Crystal; Symmetry; Case; Theory; Remark; Result; experimental value
Mo4 Nb3 Ta1; Pmmm, no. 47; -; PET-OMat-S (machine-learned potential); without LO-TO splitting; highest zone-center phonon 247 cm⁻¹; -
Ni4 Sn1 Y1; Cmmm, no. 65; -; PET-OMat-S (machine-learned potential); without LO-TO splitting; highest zone-center phonon 308 cm⁻¹; -
H1 O2 Rh1; Pmn2₁, no. 31; -; HSE06+D3(BJ); -; volume 9.1 Å³ per atom; -
Cl6 K1 Rb2 Sc1; R-3, no. 148; -; PET-OMat-S (machine-learned potential); -; "elastic constant C44 2.87 GPa; highest zone-centre vibration of the computed cell 273.0 cm⁻¹; energy of mixing from K3ScCl6 and Rb3ScCl6 in the R-3 structure -7.928 meV/atom; Poisson's ratio (Hill average) 0.411; longitudinal speed of sound in a polycrystal 2.825 km/s; transverse speed of sound in a polycrystal 1.098 km/s"; -
Fe3 Ga1 Pb2; P6/mmm, no. 191; -; BEEF-vdW; -; formation energy 0.27 eV per atom; -
C1 Hf4 N1 V2; P-3m1, no. 164; -; GGA-PBEsol; -; volume 15.2 Å³ per atom; -
In1 Rh2 Zn1; P4/mmm, no. 123; -; vdW-DF2; -; formation energy -0.37 eV per atom; -
Al2NP; P-4m2; -; GGA-PBEsol; doubtful; "resistivity from phonons at 300 K (in the basal plane) 52.22 μΩ cm; resistivity from phonons at 300 K (along c) 50.96 μΩ cm; electron-phonon coupling constant λ 0.142; electrons' mean free path at 300 K 24.74 nm"; -
Ba2 In1 Sr1; P4/mmm, no. 123; -; rev-vdW-DF2; -; "elastic constant C13 10.77 GPa; elastic constant C33 16.42 GPa; elastic constant C44 11.99 GPa; Poisson's ratio (Hill average) 0.235; longitudinal speed of sound in a polycrystal 2.513 km/s; transverse speed of sound in a polycrystal 1.480 km/s"; -
RbO2Cl; Cmcm; on the lattice of KO2Cl; r²SCAN; without LO-TO splitting; highest zone-center phonon 841 cm⁻¹; -
Cs₂AlF₅ (cesium pentafluoroaluminate); P4/mmm, no. 123; -; r²SCAN; -; volume 20.8 Å³ per atom; Cs2AlF5 (Pmn21): volume 19.29 Å³/atom (295 K, diffraction)
CrFe4Pd; F-43m; -; r²SCAN; -; "density of states within about 0.2 eV of the Fermi level 0.679 states/eV per atom; spin polarisation near the Fermi level -33.35 %; largest spin moment on one atom 3.461 μB"; -